Calculated properties

GeS2Sb2Te2 (space group R3m), atomically thin sheet, 2-layer stack | DFT (PBE) (remark: doubtful) | conduction band minimum below the vacuum level: 5.07 eV
Ti (space group P6/mmm), (10-10) surface, 14.5 Å film | DFT (PBEsol) | E_vac − E_F: 3.54 eV [expt.: Ti (P63/mmc): work function = 4.3 eV (typical literature value)]
ordered In0.75Ga0.25S (space group Cm), atomically thin sheet, 2-layer stack | SCAN | calculated band gap: 1.69 eV
ordered MoS0.75Se1.25 (space group P3m1), point defect P_Se (site 5 of 5), doped with 20% phosphorus | r²SCAN+D3(BJ) (remark: doubtful) | net spin magnetic moment per cell: 0.429 μ_B | maximum site-projected spin moment: 0.211 μ_B
AuNi7 (space group Fm-3m) | DFT (PBEsol) | near-Fermi-level density of states (DOS, window half-width ≈ 0.4 eV): 1.533 states/eV per atom | spin polarization near the Fermi level: -61.32 % | maximum site-projected spin moment: 0.694 μ_B
wurtzite aluminium antimonide, (11-20) surface plane, d_slab = 8.7 Å | RPBE | calculated band gap: 1.30 eV [expt.: bulk AlSb (F-43m): band gap = 1.6 eV]
Bi2Sb4Se3Te6, point defect Sn_Sb (site 1 of 2) in a sheet, doped with 12.5% tin | HSE06 hybrid DFT | calculated HOMO-LUMO energy gap ΔE_HL: 0.000 eV
L11 AgPt, (10-10) surface plane, d_slab = 4.9 Å | DFT (PBE) | mean distance to the closest neighbouring atom: 2.705 Å | film thickness (nucleus to nucleus): 4.171 Å | separation of the closest pair of atoms: 2.635 Å
Hf5TiMo2N4 (space group C2) | r2SCAN meta-GGA | E_form: -1.14 eV atom⁻¹
Mo2Si6W (space group C222), (001) surface plane, d_slab = 19.7 Å | optB88-vdW | E_vac − E_F: 4.43 eV
MgCrO4 (magnesium chromate(VI)) (space group I41/amd), (110) surface plane, d_slab = 9.4 Å | DFT (PBEsol) (remark: doubtful) | ionization potential: 7.65 eV
3C-carborundum (space group F-43m), (110) surface plane, 9.3 Å film with H-terminated surfaces | optB88-vdW | conduction band minimum below the vacuum level: 3.07 eV
Sc3Zn2InO8 (space group Cm), neutral Zn vacancy (site 1 of 2), 28-atom cell, from the pure elements | r2SCAN meta-GGA (remark: doubtful: it includes the strain energy of another functional's geometry) | energy of formation: 6.21 eV
ZrSnS4 (space group P2/m), sheet, 2 layers | r²SCAN+rVV10 | conduction band minimum below the vacuum level: 6.40 eV
Ni2B (space group I4/mcm) | DFT (PBEsol) | near-Fermi-level density of states (DOS, window half-width ≈ 0.4 eV): 0.613 states/eV per atom
Si5Sn (space group P3m1), point defect Sb_Si (site 3 of 5), sublattice concentration 1/20 | HSE03 (remark: doubtful: the step to a band edge, which was taken from another method's bands, may not hold here) | calculated HOMO-LUMO energy gap ΔE_HL: 0.000 eV
CuO (copper monoxide) (space group P42/mmc) | SCAN | near-Fermi-level density of states (DOS, window half-width ≈ 0.2 eV): 0.544 states/eV per atom | avg. Fermi velocity v_F: 3.016 10⁵ m/s
CGe4Si3Sn2 (space group Cm), (010) surface plane, d_slab = 3.9 Å | r²SCAN+D3(BJ) | conduction band minimum below the vacuum level: 4.32 eV
Cd2MgO12Sn4Zn (space group R3) | DFT (PBE) | E_form: -1.60 eV atom⁻¹
Al2Ge2La (space group P-3m1) | DFT (PBE) | near-Fermi-level density of states (DOS, window half-width ≈ 0.2 eV): 0.375 states/eV per atom
AlGa5N6 (space group Cm), neutral point defect V_N (site 2 of 6), supercell size: 36 atoms | PBE+D4 (remark: doubtful: the moment doesn't fit the electron count, so bands are partly filled on this k-mesh) | net spin magnetic moment per cell: 0.555 μ_B | maximum site-projected spin moment: 0.139 μ_B
Ba2PbS4Sn (space group P21) | DFT-LDA | hole effective mass m_h* harmonically averaged over directions: 0.604 m0 | ΔE_mix vs. P21/c BaSnS2 and P21/c BaPbS2: 3.664 meV/atom
ordered InSb0.5As0.5 (space group P-4m2), point defect Al_In, sublattice concentration 1/16 | HSE06 hybrid DFT | calculated HOMO-LUMO energy gap ΔE_HL: 0.057 eV
CSi2 (space group P-3m1) | DFT (PBEsol) | near-Fermi-level density of states (DOS, window half-width ≈ 0.2 eV): 0.221 states/eV per atom